Computed values

crystal; space group; system; functional; cell volume per atom [Å3/atom]; experiment
monoclinic HfNbSCl7; C2; -; r²SCAN+rVV10; 27.9; -
tetragonal LuYO2I2; P4mm; -; r²SCAN+rVV10; 23.1; -
orthorhombic K2MnVO5; Ima2; -; r²SCAN+U; 14.8; -
cubic Eu2AlUO6; Fm-3m; -; r2SCAN; 13.1; -
LiMnWCl6; P312; -; r²SCAN+U; 23.7; -
monoclinic K2NiBr6; C2/m; -; r²SCAN+rVV10; 32.4; -
tetragonal VSCl; I4_1md; -; r2SCAN; 20.1; -
monoclinic BaLu2F8; C2/m; -; PBE0; 13.7; -
ReC; Fm-3m; no spin; r2SCAN; 10.2; -
LaPtIn; Pnma; -; r2SCAN; 23.9; -
Cs2SiTeO6; P-31c; -; r²SCAN+rVV10; 18.7; -
hexagonal Zr3WOs3Si2; P-62m; -; r2SCAN; 16.7; -
monoclinic NaLi3N4; Pm; -; r2SCAN; 9.8; -
orthorhombic KCrCl3; Pnma; -; r²SCAN+rVV10; 23.3; -
trigonal BiPoF; P3m1; -; r²SCAN+rVV10; 25.9; -
LaNi2Zn2; I4/mmm; -; r2SCAN; 17.2; -
cubic NaBa2IrO6; Fm-3m; -; r2SCAN; 14.2; -
monoclinic FeTaSe3; P2_1/m; -; r²SCAN+rVV10; 22.0; -
orthorhombic Li4BeO3; C222_1; -; r2SCAN; 7.7; -
tetragonal Cs2CaCl4; I4/mmm; -; r²SCAN+rVV10; 34.8; -
rhombohedral KCaCl3 (potassium calcium chloride); R3c; -; r²SCAN+rVV10; 28.9; -
matlockite-type barium fluoroiodide; P4/nmm; -; HSE06; 29.8; volume 28.74 Å³/atom (diffraction)
triclinic Mn3TaO6; P1; -; r²SCAN+U; 11.4; -
hexagonal Th5Sn3B; P6_3/mcm; -; r2SCAN; 28.3; -
orthorhombic FeCoP2; Pmc2_1; -; r2SCAN; 11.2; -
NiCoS4; P21/c; -; r2SCAN; 14.7; -
RhTeF; P63/mmc; -; r²SCAN+rVV10; 20.9; -
tetragonal NaTbO2; I4_1/amd; -; r2SCAN; 13.7; -
orthorhombic CsCu2ICl2; Cmcm; -; r²SCAN+rVV10; 27.6; -
monoclinic Be11C4N2; C2/m; -; r2SCAN; 7.3; -
cubic LiNbIrIn; F-43m; -; r2SCAN; 15.9; -
GeAs2Te4; R-3m; -; r2SCAN; 28.6; -